compound & space group & system & functional & remark & result & lab value \\
\hline
Mo5 V3 & P4/mmm & under 4 GPa pressure & r²SCAN+rVV10 & - & V/N 14.3 A^3/atom & - \\
In3 Sb1 Se2 & I4/mmm & +2.4% uniaxial deformation along [110] & r2SCAN & - & electronic DOS in a window of about ±0.2 eV centered on the Fermi energy 0.294 states/eV per atom; energy relative to the unstrained structure 3.143 meV per atom; axial stress under uniaxial loading (tensile positive) 1.612 GPa & - \\
Ba1 Nb2 O6 & Pbam & - & MACE-MPA-0 (machine-learned potential) & - & V/N 14.6 A^3/atom & Ba1 Nb2 O6 (P21/c): volume = 13.86 Å³/atom (diffraction) \\
Cd2Pb2SeS3 & C2 & - & PET-MAD-S 1.6 (machine-learned potential) & - & compression modulus 53 GPa & - \\
Ba1 Ga1 Ge1 & P-6m2 & keeping the BaAuGe lattice & HSE06 & - & computed bandgap 0.00 eV & - \\
C3 Mo1 Si2 & I-4m2 & - & HSE06 & - & electronic DOS in a window of about ±0.2 eV centered on the Fermi energy 0.348 states/eV per atom & - \\
Au9 Hf2 Ti1 & P-3m1 & - & PBEsol & - & electronic DOS in a window of about ±0.4 eV centered on the Fermi energy 1.052 states/eV per atom; spin polarization P close to the Fermi level 15.93 %; largest on-site spin moment 1.205 μB; formation energy referenced to the Pm-3m phases of TiAu3 and HfAu3 -2.712 meV per atom & - \\
Al3 Si1 Sr1 & I4mm & - & LAK & doubtful & electronic DOS in a window of about ±0.2 eV centered on the Fermi energy 0.292 states/eV per atom & - \\
Au1 Cu1 & Pm-3m & - & vdW-DF-cx & - & V/N 14.5 A^3/atom & Au1 Cu1 (P4/mmm): volume = 14.39 Å³/atom (diffraction) \\
Li1 S2 Y1 & I41/amd & +1.6% (001) biaxial strain & r2SCAN & - & V/N 21.0 A^3/atom & - \\
As1 Rh1 Ti1 & F-43m & +2% uniaxial deformation along [111] & evGW@r²SCAN & - & computed bandgap 1.31 eV & - \\
Ba2 Ge1 Si1 Zn2 & P-6m2 & - & LAK & doubtful: it includes the strain energy of another functional's geometry & heat of formation -0.46 eV per atom & - \\
Mg2Zn3Se3S2 & Cm & - & HSE06 & - & computed bandgap 3.09 eV & - \\
Au1 O2 Y1 & R-3m & - & mBJ & doubtful & hole eff. mass (directional harmonic avg.) 0.674 m_e & - \\
Ag1 Au1 In2 Zr8 & C2/m & +2% (001) biaxial strain & PBEsol & doubtful & energy relative to the unstrained structure 6.744 meV per atom & - \\
Mo2 P1 Si1 & P4mm & - & PBEsol & - & V/N 13.6 A^3/atom & - \\
Ag1 La5 & P4/mmm & - & r2SCAN & - & electronic DOS in a window of about ±0.2 eV centered on the Fermi energy 1.387 states/eV per atom & - \\
Mo5 Nb1 W2 & C2/m & - & MACE-MPA-0 (machine-learned potential) & - & heat of formation -0.04 eV per atom & - \\
K4 Ni1 S8 Sb2 & P-1 & - & HSE06 & - & V/N 29.8 A^3/atom & - \\
C1 Ge6 Sn1 & Cm & - & BEEF-vdW & - & heat of formation 0.31 eV per atom & - \\
Cu1 O6 Sc3 & P-1 & - & SevenNet-l3i5+D3(BJ) (machine-learned potential) & - & V/N 11.0 A^3/atom & - \\
Ba2 S4 Sn1 & Ama2 & - & BEEF-vdW & - & computed bandgap 2.53 eV & - \\
Ge1 Zn5 & C2/m & - & PBEsol & without LO-TO splitting & highest phonon wavenumber at q = 0 (without LO–TO splitting) 195 cm^-1 & - \\
As1 Cd2 P2 Pb2 Sb1 & C2 & - & PBEsol & - & electronic DOS in a window of about ±0.2 eV centered on the Fermi energy 0.070 states/eV per atom & - \\